Simulation summary

Calculations on WHf3S8 (P-6m2) with rVV10 yield an average volume per atom of 21.5 Å³/atom.
Calculations on NiRuMo$_{2}$ (P4/mmm, tetragonal) with MACE-MPA-0 (machine-learned potential) yield an average volume per atom of 14.0 Å³/atom.
With LAK, we obtain for coloradoite (HgTe) (+2.4% equibiaxial strain in (001)) an average volume per atom of 38.5 Å³/atom. As measured, unstrained HgTe (F-43m) has a volume of 33.85 Å³/atom (diffraction).
Calculations on AlIn$_{3}$PAs$_{3}$ (R3m, rhombohedral) (-1.5% [1-100] uniaxial strain) with MACE-MPA-0 (machine-learned potential) yield an average volume per atom of 27.0 Å³/atom.
Calculations on CuIn (P6/mmm) with SOGGA yield an average volume per atom of 17.8 Å³/atom.
With GFN1-xTB (tight binding), we obtain for 8H-SiC (+0.5% equibiaxial strain in (0001)) an average volume per atom of 11.4 Å³/atom. Experimentally, unstrained SiC (8-layer polytype, P63mc) has a volume of 10.34 Å³/atom (diffraction).
With r2SCAN, we obtain for Ga$_{5}$P$_{3}$Sb$_{2}$ (I-4m2, tetragonal) an average volume per atom of 23.4 Å³/atom.
Calculations on Pd$_{3}$W (I4/mmm, tetragonal) (-1% [110] uniaxial strain) with TM yield an average volume per atom of 14.6 Å³/atom.
Calculations on CuCo$_{4}$Sc$_{5}$ (P4/mmm, tetragonal) with r2SCAN (remark: doubtful: the cells may be in different spin or electronic states, so their differences needn't come from the stated change) yield an average volume per atom of 15.3 Å³/atom.
Calculations on HfMgN$_{2}$ (R-3m, rhombohedral) with SCAN yield an average volume per atom of 11.0 Å³/atom.
Calculations on CsCl-type PdMn (-2.4% equibiaxial strain in (001)) with MACE-MPA-0 (machine-learned potential) (remark: not the ground state) yield an average volume per atom of 15.2 Å³/atom. As measured, unstrained PdMn (Pm-3m) has a volume of 15.63 Å³/atom (diffraction).
With r2SCAN, we obtain for AlCuNiNb (F-43m, cubic) an average volume per atom of 13.5 Å³/atom.
Calculations on PbCdSe$_{2}$ (P4/mmm, tetragonal) with MS2 yield an average volume per atom of 25.9 Å³/atom.
With r2SCAN, we obtain for BeNa$_{2}$GeSe$_{4}$ (I-4, tetragonal) an average volume per atom of 24.2 Å³/atom.
With GFN1-xTB (tight binding), we obtain for Al5P2As2Sb (R3m) (at 6 GPa) an average volume per atom of 20.5 Å³/atom.
With optB88-vdW, we obtain for In2Ti2O7 (C2/m) (-3% biaxial strain in the (001) plane) an average volume per atom of 13.8 Å³/atom.